DFT results

Crystal & Symmetry & Functional & Remark & Average volume per atom [Å³/atom] & observed \\
\hline
tungsten(VI) sulfide (WS₃) & P4/ncc, #130 & PET-OMat-S (machine-learned potential) & doubtful: it relaxed to a cell whose proportions differ from the given one's by over 8% & 28 & - \\
hafnium germanate (HfGeO₄) & P4̄m2, #115 & AM05 & - & 11 & HfGeO4 (I41/a): volume 10.34 Å³/atom (diffraction) \\
GaBAsSb & Pmm2 & PBE+D3(BJ) & - & 21 & - \\
fluorite-type Al₂Cu & Fm3̄m, #225 & PBEsol & - & 16 & Al2Cu (I4/mcm): volume 14.96 Å³/atom (diffraction) \\